Calculations on CoRuTa2 (No. 123) with SevenNet-l3i5 (machine-learned potential) yield a volume of 15.1 Å³ per atom.
With r2SCAN meta-GGA, we obtain for AlCu6Pt (No. 187) a volume of 12.4 Å³ per atom.
Calculations on Se6TaTiZr (No. 156) with r²SCAN+rVV10 yield a volume of 23.2 Å³ per atom.
With r2SCAN meta-GGA, we obtain for O9Pb3SnTi2 (No. 8) (ε_[001] = -1.5%, uniaxial) a volume of 12.9 Å³ per atom.
With GFN1-xTB (tight binding), we obtain for Al4GaNP4 (Imm2) (-1% uniaxial strain along [001]) a volume of 19.7 Å³ per atom.
With TPSSh, we obtain for GeMgTe2 (No. 123) a volume of 26.1 Å³ per atom.
Calculations on Ag4Sn (No. 12) ((100) biaxial strain, ε = +2.4%) with DFT (PBEsol) yield a volume of 18.1 Å³ per atom.
With CHGNet 0.3.0 (machine-learned potential), we obtain for Cl3FMnTl2 (No. 71) (remark: not the ground state) a volume of 26.5 Å³ per atom.
Calculations on B2 AlPd ((001) biaxial strain, ε = +0.8%) with LAK (remark: doubtful: the k-mesh, or the interpolation on it, may be too coarse) yield a volume of 14.8 Å³ per atom.
With DFT (PBEsol), we obtain for cadmium difluoride (No. 62) a volume of 12.1 Å³ per atom. When CdF2 (Fm-3m) is measured, the volume is 13.03 Å³/atom (diffraction).
Calculations on Ga2Li2S3Te (No. 5) with MACE-MPA-0 (machine-learned potential) yield a volume of 22.8 Å³ per atom.
Calculations on Ga2HgSSe3 (No. 1) with r2SCAN meta-GGA yield a volume of 25.4 Å³ per atom.
Calculations on InNSc2Y (No. 123) with BLYP yield a volume of 20.2 Å³ per atom.
Calculations on Mo2Ru5 (No. 166) with r2SCAN meta-GGA yield a volume of 14.2 Å³ per atom.
With r2SCAN meta-GGA, we obtain for Br6RbV (No. 216) a volume of 35.0 Å³ per atom.
With DFT (PBEsol), we obtain for cubic hafnium(IV) oxide (No. 225) a volume of 10.5 Å³ per atom. Experimentally, it has a volume of 11.15 Å³/atom (diffraction).
Calculations on Au3Mn2Pd3 (No. 47) with HISS yield a volume of 16.1 Å³ per atom.
With rev-vdW-DF2, we obtain for HgP2 (No. 160) a volume of 22.9 Å³ per atom.
Calculations on AgSO4 (I-4) with r2SCAN meta-GGA yield a volume of 13.4 Å³ per atom.
Calculations on Pt3Ni2CuAl6 (Cmmm) with r2SCAN meta-GGA yield a volume of 13.4 Å³ per atom.
With WC, we obtain for Au2CdMn (No. 225) a volume of 17.1 Å³ per atom.
Calculations on Mg2ScZn (No. 139) with DFT (PBEsol) yield a volume of 19.8 Å³ per atom.
With r2SCAN meta-GGA, we obtain for Hf2O8TiV (No. 21) ((100) biaxial strain, ε = +2%) a volume of 12.8 Å³ per atom.
Calculations on CrFe4Ni3 (No. 5) with PET-OMat-S (machine-learned potential) yield a volume of 11.3 Å³ per atom.